{"compound": "Ru₅NbTaTi₃", "space_group": "Pm, No. 6", "method": "MACE-MPA-0 (machine-learned potential)", "formation energy from the elements [eV/atom]": -0.57}
{"compound": "tungsten (W)", "space_group": "Im3̄m, No. 229", "system": "(111) slab, film 10.1 angstroms in thickness", "method": "RPBE", "workfunction [eV]": 4.03, "measured": "work function 4.46 eV (single crystal, (111) face, field emission)"}
{"compound": "ScSbGe₂Se₅", "space_group": "P3m1, No. 156", "method": "PET-MAD-S 1.6 (machine-learned potential)", "remark": "doubtful: it includes the strain energy of another functional's geometry", "formation energy from the elements [eV/atom]": -0.66}
{"compound": "SnGe₄STe₄", "space_group": "P1, No. 1", "system": "neutral tellurium monovacancy (VTe) (site 2 of 4), pure-element reservoirs, 30-atom supercell", "method": "PET-MAD-S 1.6 (machine-learned potential)", "remark": "doubtful: it includes the strain energy of another functional's geometry", "formation enthalpy [eV]": 2.79}
{"compound": "Ti₃ZrHf₂Y₂", "space_group": "Fmm2, No. 42", "method": "AM05", "atomic volume [Å3/atom]": 22.0}
{"compound": "(111) Ga₃Li surface", "space_group": "Pm3̄m, No. 221", "system": "film 9.3 angstroms in thickness", "method": "vdW-DF-cx", "remark": "doubtful", "mean density of states in a window of roughly ±0.2 eV centred on EF [states/eV per atom]": 0.348}
{"compound": "pyrite-type CdS2", "space_group": "Pa-3", "system": "Sb substituting for S, 1 in 16", "method": "LDA", "remark": "doubtful: it includes the strain energy of another functional's geometry", "substitutional energy [eV]": 1.46}
{"compound": "Zr₂As₃Se", "space_group": "P4mm, No. 99", "method": "PBE", "mean density of states in a window of roughly ±0.4 eV centred on EF [states/eV per atom]": 0.247}
{"compound": "lutetium nickel borocarbide (LuNi₂B₂C)", "space_group": "I4/mmm, No. 139", "system": "(100) slab, film 3.4 angstroms in thickness", "method": "r2SCAN", "remark": "doubtful: it includes the strain energy of another functional's geometry", "surface formation energy [J/m^2]": 2.40}
{"compound": "aluminum niobate (AlNbO₄)", "space_group": "Cmmm, No. 65", "system": "(010) slab, film 6.6 angstroms in thickness", "method": "optB86b-vdW", "ionization energy [eV]": 7.25}
{"compound": "theta-Al2O3", "space_group": "C2/m", "system": "(100) surface, 22.7 Å film", "method": "PBE+D3(BJ)", "calculated energy gap [eV]": 4.49, "measured": "bulk Al2O3 (θ, C2/m): band gap 7.4 eV"}
{"compound": "(112̄0) PbSbAsO₆ surface", "space_group": "P312, No. 149", "system": "film 7.8 angstroms in thickness", "method": "PBE", "surface formation energy [J/m^2]": 0.76}
{"compound": "AlIn₃As₂PSb", "space_group": "Amm2, No. 38", "method": "PET-MAD-S 1.6 (machine-learned potential)", "atomic volume [Å3/atom]": 27.9}
{"compound": "(100) MoWSi₄ surface", "space_group": "C2/m, No. 12", "system": "film 4.1 angstroms in thickness", "method": "RPBE", "workfunction [eV]": 4.49}
{"compound": "(001) beta-antimony tetroxide surface", "space_group": "C2/c, No. 15", "system": "film 6.5 angstroms in thickness", "method": "PBEsol", "workfunction [eV]": 5.19}
{"compound": "manganese monogermanide (MnGe)", "space_group": "P2₁3, No. 198", "method": "LDA", "mean density of states in a window of roughly ±0.2 eV centred on EF [states/eV per atom]": 0.851, "spin polarization near EF [%]": -27.78, "maximum atom-resolved spin moment [Bohr magnetons]": 0.982, "measured": "ordered moment 1.83 μB (B20 cubic, for Mn, 10 K, neutron powder diffraction)"}
{"compound": "Sc₂Ge₂S₅", "space_group": "P3̄m1, No. 164", "system": "two-dimensional crystal, 2 layers thick", "method": "LDA", "calculated energy gap [eV]": 0.91}
{"compound": "BiSbS₃", "space_group": "R3m, No. 160", "system": "two-dimensional crystal, 2 layers thick", "method": "PBE", "calculated lowest direct bandgap [eV]": 0.622}
{"compound": "HfZrO4", "space_group": "Pmmn", "system": "(100) surface, 5.4 Å film", "method": "rev-vdW-DF2", "remark": "doubtful: it includes the strain energy of another functional's geometry", "surface formation energy [J/m^2]": 2.09}
{"compound": "(001) MnP-type chromium phosphide surface", "system": "film 11.8 angstroms in thickness", "method": "LDA", "remark": "doubtful: it includes the strain energy of another functional's geometry", "surface formation energy [J/m^2]": 2.92}
{"compound": "cinnabar-type mercury selenide", "system": "neutral mercury monovacancy (VHg), supercell of 24 atoms, under selenium-rich conditions", "method": "PBE", "remark": "doubtful: it includes the strain energy of another functional's geometry", "formation enthalpy [eV]": 1.33}
{"compound": "Nb4WCN4", "space_group": "P3m1", "method": "r2SCAN+rVV10", "mean density of states in a window of roughly ±0.4 eV centred on EF [states/eV per atom]": 0.203}
{"compound": "SnZrTe₄", "space_group": "P3̄m1, No. 164", "system": "indium dopant on a tin site (InSn), 1 out of 4", "method": "r2SCAN+D3(BJ)", "lattice parameter a [Å]": 4.032, "c lattice constant [Å]": 13.56, "mean distance between the dopant and its 6 nearest neighbours [Å]": 2.939, "ΔV/V (per-atom volumes) [%]": -0.232}
{"compound": "Li2Si", "space_group": "R-3m", "system": "neutral Si-on-Li antisite (13-fold site), 24-atom cell", "method": "PBE", "mean density of states in a window of roughly ±0.4 eV centred on EF [states/eV per atom]": 0.229}